TiSiP (P4/nmm) by DFT (PBEsol) => volume 14.4 Å³ per atom
Co3Ga (Pm-3m), under biaxial strain of -1% in the (001) plane by WC => magnetic moment 0.98 μB per atom
coesite (SiO2), under biaxial strain of +1.6% in the (010) plane by N12 => electron effective mass 0.51 electron masses; vs observed: SiO2 (amorphous): electron mass = 0.5 m_e (film, tunnelling effective mass, thermally grown thin oxide, Fowler-Nordheim tunnelling)
HfWS3Se (R3m) by DFT-LDA => density of states within about 0.2 eV of the Fermi level 0.265 states/eV per atom
fluorite-type PtSn2 (Fm-3m) by rSCAN => volume 22.7 Å³ per atom; vs observed: volume = 22.19 Å³/atom (diffraction)
LaTiPt2Ge2 (P-3m1), keeping the LaTiNi2Ge2 lattice by DFT (PBEsol) => density of states within about 0.2 eV of the Fermi level 0.572 states/eV per atom
LiTaO2 (R3m) by HSE06 hybrid DFT => theoretical smallest direct gap 2.610 eV
C3H5N9 (P-1), at 1.5 gigapascals by GAM (remark: doubtful) => hole mass (harmonic mean over directions) 5.050 m_e